Calculated properties

Eu1 Ge1 Mn2 Si1 (I4mm) was studied in r2SCAN, where its shear modulus equals 56.7 GPa and its Young's modulus equals 134 GPa.

O6 Si1 Sr2 Zr1 (Fm-3m) was studied in r2SCAN, where its volume equals 11.7 Å³/atom.

Within r2SCAN, Ni1 S2 V1 (P2/c) is found to have a density of 4.89 g/cm³, an energy above competing phases of 57 meV/atom and a cohesive energy of 4.69 eV/atom.

Within r2SCAN, Ca6NiGaSn (Immm) is found to have a density of 3.06 g/cm³, an energy above competing phases of 59 meV/atom, a cohesive energy of 2.94 eV/atom and a states at Fermi level of 0.53 per eV per atom.

Within r2SCAN+U, inverse spinel Mn2FeO4 (Imma) is found to have a volume of 11.2 Å³/atom.

In experiments on Sn (I41/amd), the cohesive energy is 293 kJ/mol (sublimation enthalpy). In experiments on Sn (white, I41/amd), the density is 7.304 g/cm³ (293.15 K). Within r2SCAN, Sn (Cmce) is found to have a density of 5.25 g/cm³, an energy above competing phases of 85 meV/atom, a cohesive energy of 3.18 eV/atom and a states at Fermi level of 0.00 per eV per atom.

Li2 Mg5 Ni3 O10 (P1) was studied in r2SCAN, where its largest atomic moment equals 1.54 μB and its magnetisation equals 0.00 T.

In the lab, Cu1 Lu1 S2 (Pnma) shows a volume of 20.06 Å³/atom (diffraction). Cu1 Lu1 S2 (P6<sub>3</sub>mc) was studied in r2SCAN, where its volume equals 19.4 Å³/atom.